Calculated properties

- NaV$_8$O$_{13}$ (space group P1, No. 1): PBE+U maximum atom-resolved spin moment 1.870 μ_B
- NaMnWO$_4$ (space group P4$_1$22, No. 91): r²SCAN maximum atom-resolved spin moment 4.430 μ_B
- CdMnTe$_2$ (space group Pmmm, No. 47), under +2.4% shear between [010] and [100]: GGA-PBEsol maximum atom-resolved spin moment 3.993 μ_B, strain-induced change in total energy 1.874 meV atom⁻¹, shearing stress (τ) 1.013 GPa
- CeO (space group R3m), at 9 GPa: PBE+D3(BJ) (remark: not the ground state) maximum atom-resolved spin moment 0.561 μ_B
- CrSe2 (space group P-3m1): HSE maximum atom-resolved spin moment 2.937 μ_B
- YCr5Fe7 (space group Imm2): GGA-PBE maximum atom-resolved spin moment 1.970 μ_B
- BaCoPtGa$_2$ (space group P2$_1$/c, No. 14): GGA-PBE maximum atom-resolved spin moment 0.000 μ_B
- NbCrN$_2$ (space group P4/mmm, No. 123), -1.5% axial strain in the [100] direction: HSE maximum atom-resolved spin moment 2.964 μ_B
- ilmenite-type SnMnO3 (space group R-3), at 5 GPa: PBEsol+U maximum atom-resolved spin moment 4.579 μ_B
- Mo$_4$InSe$_8$ (space group F-43m, No. 216): r²SCAN maximum atom-resolved spin moment 0.254 μ_B
- Lu$_2$NiAlO$_6$ (space group P4/mmm, No. 123), at a pressure of 4.5 GPa: GGA-PBE (remark: doubtful) maximum atom-resolved spin moment 0.322 μ_B
- Mn$_2$SnTiO$_6$ (space group R3, No. 146): LAK maximum atom-resolved spin moment 4.423 μ_B
- PbVO3 (space group P4mm): HSE maximum atom-resolved spin moment 0.718 μ_B
- AsLiO₅V (space group Pnma), uniaxial strain ε = +1.5% along [100]: GGA-PBE maximum atom-resolved spin moment 0.957 μ_B, strain-induced change in total energy 0.248 meV atom⁻¹, tension-positive uniaxial stress 0.690 GPa
- CuZn$_2$O$_3$ (space group R3, No. 146), at a pressure of 5 GPa: GGA-PBEsol maximum atom-resolved spin moment 0.465 μ_B
- copper(II) fluoride (space group Pbca, No. 61): r2SCAN+rVV10 maximum atom-resolved spin moment 0.744 μ_B [experimental value: CuF2 (monoclinic distorted rutile, P21/c): ordered moment = 0.75 μB (for Cu, neutron powder diffraction)]